Computed values

* trigonal Al2Ga3BN6 (P3m1, #156): GLLB-SC computed band gap 4.2 eV
* Sr2NbZrO6 (P4/mmm), at 15 GPa: GGA-PBEsol computed band gap 0.0 eV
* hexagonal beryllium silicon nitride (P-6m2, #187): LDA computed band gap 0.0 eV
* tetragonal Ti2GeSi (P4/mmm, #123), under 8 GPa pressure: revTPSS computed band gap 0.0 eV
* zinc-blende SiGe: GGA-PBEsol computed band gap 0.4 eV [experiment: Si0.5Ge0.5 (alloy, amorphous): optical gap = 1.43 eV (film, hydrogenated a-Si,Ge:H, about 50 at.% Ge, magnetron sputtered, Tauc plot)]
* hexagonal La2BeSb2Te (P-6m2, #187): HSE computed band gap 1.2 eV
* karrooite (MgTi2O5) (Cmcm), at 3 GPa: LDA+U computed band gap 3.4 eV [experiment: MgTi2O5 (Cmcm) at ambient pressure: band gap = 3.6 eV (298 K)]
* monoclinic NiPtTa2Si4 (Pm, #6): GGA-PBEsol computed band gap 0.0 eV
* L12 Ni3Ge, under 6 GPa pressure: GGA-PBEsol computed band gap 0.0 eV
* Ga6AlAs6Sb (Cm), at 1 GPa: HSE06@PBE computed band gap 1.1 eV
* rhombohedral Sb2Se2Te (R3m, #160), (0001) plane strained biaxially by +2%: HSE06@PBE (remark: doubtful: the gap is so narrow that the bands may be crossed or inverted) computed band gap 0.1 eV
* hexagonal WSTe (P63mc, #186): rev-vdW-DF2 computed band gap 0.5 eV
* rhombohedral Sn2RbKO3 (R-3m, #166), +1.6% (0001) biaxial strain, out-of-plane dimension fixed: HSE06@PBE computed band gap 1.6 eV
* monoclinic NbScP2I2 (Pm, #6): GW (G₀W₀@PBE) computed band gap 1.3 eV
* monoclinic W2Se3Te (P21/m, #11): HSEsol computed band gap 1.1 eV
* monoclinic Ge3Si3N8 (Pm, #6): WC computed band gap 3.3 eV
* monoclinic InCuF4 (C2/m, #12), (001) plane strained biaxially by -1.6%: PBE0 (remark: doubtful: the step to a band edge, which was taken from another method's bands, may not hold here) computed band gap 1.2 eV
* orthorhombic GeSi2 (Imm2, #44), (001) plane strained biaxially by -0.8%: GFN1-xTB (tight binding) computed band gap 0.3 eV
* rock-salt scandium nitride: HSE computed band gap 0.9 eV [experiment: band gap = 0.9 eV]
* hexagonal Mo3WTe8 (P-6m2, #187): rVV10 computed band gap 0.7 eV
* trigonal In3P2As (P3m1, #156), (0001) plane strained biaxially by -1%: HSE computed band gap 1.0 eV
* MoS3, sheet, +1% biaxial strain in its plane: HSE computed band gap 1.1 eV
* hexagonal ZnSnS2 (P-6m2, #187), under 1 GPa pressure: rev-vdW-DF2 computed band gap 0.2 eV
* C54 Al2Ru, uniaxially strained by +2% along [100]: MS2 computed band gap 0.3 eV [experiment: unstrained Al2Ru (Fddd): band gap = 0.3 eV (polycrystal, 95% dense, Arrhenius fit of resistivity above 500 K)]